First-principles data

According to PBEsol, intermetallic Ta₅Mo₃ [P4/mmm, No. 123] has a K0 of 235 GPa. At the PET-MAD-S 1.6 (machine-learned potential) level, the gallium aluminum antimonide GaAl₄Sb₅ [I-4, No. 82] shows a K0 of 51 GPa. According to PET-OMAD-S (machine-learned potential), Rb₂ScInI₂Br₄ [P-1, No. 2] has a K0 of 13 GPa. According to MACE-MPA-0 (machine-learned potential), the titanium vanadium nitride TiVN [P3m1, No. 156] has a K0 of 176 GPa. At the MACE-MPA-0 (machine-learned potential) level, the barium magnesium telluride BaMgTe₂ [R3m, No. 160] shows a K0 of 38 GPa. According to PET-OMat-S (machine-learned potential), intermetallic HfTi₅W₂Zn₄ [I4/mmm, No. 139] has a K0 of 125 GPa. According to PBEsol, Rh2Ni2AsP [P4mm] has a K0 of 232 GPa. According to HSE06, AgRhCuSi [F-43m] has a K0 of 175 GPa. According to MACE-MPA-0 (machine-learned potential), Ba₃CaP₄As₄ [Cm, No. 8] (remark: doubtful: it relaxed to a cell whose proportions differ from the given one's by over 8%) has a K0 of 40 GPa. At the PBEsol level, intermetallic ZrAgCu [I4mm, No. 107] shows a K0 of 135 GPa. At the PBEsol level, the rubidium palladium selenide Rb₂Pd₃Se₄ [Fmmm, No. 69] shows a K0 of 21 GPa. At the PET-OMAD-S (machine-learned potential) level, Si₂CSn [Fmm2, No. 42] shows a K0 of 101 GPa. At the MACE-MPA-0 (machine-learned potential) level, intermetallic MoV₄ [I4/m, No. 87] shows a K0 of 202 GPa. According to PBEsol, Ti₂TaGeSi₅ [C2, No. 5] has a K0 of 164 GPa. At the MACE-MPA-0 (machine-learned potential) level, CdGaAsO [R3m, No. 160] shows a K0 of 70 GPa. According to PET-MAD-S 1.6 (machine-learned potential), intermetallic Ba₂SrNa [P4mm, No. 99] has a K0 of 8 GPa. At the PET-MAD-S 1.6 (machine-learned potential) level, CsSnCl₂Br [Cm, No. 8] shows a K0 of 13 GPa. At the PBEsol level, Ba₂Cd₂Au₄ZnAg [C222, No. 21] shows a K0 of 64 GPa. At the MACE-MPA-0 (machine-learned potential) level, Ag2Au2Sn [Cm] shows a K0 of 83 GPa. According to PET-MAD-S 1.6 (machine-learned potential), the barium hafnium titanium phosphide Ba₃HfTi₂P₆ [C2/m, No. 12] has a K0 of 74 GPa. According to PBEsol, SrCa₃SiGeO₈ [C2, No. 5] has a K0 of 97 GPa. In experiments on Ti3Al (P63/mmc), the bulk modulus is 113 GPa. At the PBEsol level, L12 Ti₃Al shows a K0 of 120 GPa. At the PBEsol level, SrYInSnO₆ [R3, No. 146] shows a K0 of 137 GPa. According to PET-OMat-S (machine-learned potential), intermetallic La₂IrNi₂ [Immm, No. 71] has a K0 of 95 GPa. According to PBEsol, HgCdSTe [R3m] has a K0 of 48 GPa. At the PET-MAD-S 1.6 (machine-learned potential) level, the calcium cadmium zinc selenide Ca₂CdZnSe₄ [Amm2, No. 38] shows a K0 of 43 GPa. According to N12, In₃Al₃P₂Sb₄ [P3m1, No. 156] has a K0 of 55 GPa. At the MACE-MPA-0 (machine-learned potential) level, Ag₂HgSiSe₄ [Pmn2₁, No. 31] shows a K0 of 42 GPa. At the GFN1-xTB (tight binding) level, the titanium zirconium carbide Ti₄ZrC₄ [I4/m, No. 87] shows a K0 of 216 GPa. According to PBEsol, Cd₃ZnS₂Te₂ [Pmm2, No. 25] has a K0 of 53 GPa. According to PBEsol, Ca3Al2S6 [R3] has a K0 of 28 GPa. At the LDA level, CsCaLaCl6 [P312] (remark: doubtful: it relaxed to a cell whose proportions differ from the given one's by over 8%) shows a K0 of 13 GPa.